Calculated properties

| Crystal | Space group | Case | Theory | Result | measured |
|---|---|---|---|---|---|
| monoclinic Ta2ScYO8 | P2, #3 | - | PBEsol | a-axis lattice constant 4.961 Å; b lattice parameter 5.651 Å; lattice parameter c 5.178 Å; ρ 7.149 g/cm³; average nearest-neighbor distance 1.965 Å; conventional unit cell angle β 93.42 ° | - |
| tetragonal TaLaO4 | P-4m2, #115 | at 4.5 GPa | PBEsol | a-axis lattice constant 3.581 Å; lattice parameter c 5.615 Å; ρ 8.852 g/cm³; average nearest-neighbor distance 2.152 Å; average nearest-neighbor distance at the 4-coordinate La site 2.280 Å | - |
| bilayer iridate Ir2Sr3O7 | Ccce, #68 | -2% uniaxial strain along [100] | r²SCAN | a-axis lattice constant 5.392 Å; b lattice parameter 21.02 Å; lattice parameter c 5.566 Å; ρ 7.993 g/cm³; average nearest-neighbor distance 2.116 Å; min. O–1NN distance 1.992 Å | Ir2Sr3O7 (orthorhombic Ruddlesden-Popper n=2, Bbeb, Ccce): a = 5.511, b = 5.512, c = 20.883 Å (single crystal, 295 K, Bbeb setting, synchrotron single-crystal x-ray diffraction, on the paper's own axes) |
| trigonal ordered W0.5Mo0.5SeTe | P3m1, #156 | +1.5% uniaxial strain along [11-20] | rev-vdW-DF2 | a-axis lattice constant 3.423 Å; lattice parameter c 13.55 Å; ρ 8.294 g/cm³; average nearest-neighbor distance 2.610 Å; min. W–1NN distance 2.559 Å; distance from W to its farthest first-shell neighbor 2.732 Å | - |
| orthorhombic AlInCu | Amm2, #38 | +1% uniaxial strain along [100] | PBE | a-axis lattice constant 9.139 Å; b lattice parameter 5.117 Å; lattice parameter c 9.089 Å; ρ 6.418 g/cm³; average nearest-neighbor distance 2.666 Å; min. Cu–1NN distance 2.558 Å | - |
| trigonal AlCuAg | P3m1, #156 | -2.4% uniaxial strain along [0001] | PBEsol | a-axis lattice constant 2.832 Å; lattice parameter c 6.255 Å; ρ 7.584 g/cm³; average nearest-neighbor distance 2.575 Å; min. Al–1NN distance 2.516 Å; distance from Al to its farthest first-shell neighbor 2.832 Å | - |
| orthorhombic SiCO4 | Cmmm, #65 | at 2 GPa | PBE+D3(BJ) | a-axis lattice constant 5.999 Å; b lattice parameter 6.257 Å; lattice parameter c 2.413 Å; ρ 3.817 g/cm³; average nearest-neighbor distance 1.624 Å; min. O–1NN distance 1.578 Å | - |
| Rb3CuMnO4 | Cmcm | - | PBE+U | a-axis lattice constant 6.441 Å; b lattice parameter 9.768 Å; lattice parameter c 11.30 Å | - |